How well do first-principles methods describe C9Fe3O9Te2 (P-1)?

Volume
- calculated, r2SCAN+rVV10: 16.32 Å³/atom
- calculated, r2SCAN+rVV10+SOC: 16.32 Å³/atom
- calculated, rVV10: 16.65 Å³/atom
- lab: 17.23 Å³/atom (diffraction)